DFT results

| formula | symmetry | measured | theory | shear modulus of elasticity [GPa] | E-modulus [GPa] | ν | D<sub>calc</sub> [g/cm³] | bulk modulus (K) [GPa] | universal anisotropic index |
|---|---|---|---|---|---|---|---|---|---|
| Bi2S3 | R-3c | Bi2S3 (Pnma): Young's modulus = 41.5 GPa, bulk modulus = 36.6 GPa; Bi2S3 (orthorhombic, Pnma): density = 6.78 g/cm³ (298 K) | r2SCAN+rVV10 | 10.9 | 30.7 | 0.41 | 6.24 | 57.9 | 1.4 |
| tetragonal AlAg<sub>2</sub>Sc<sub>3</sub> | P4/mmm, tetragonal | - | r2SCAN | 39.2 | 102 | 0.30 | 5.29 | 86.4 | 1.5 |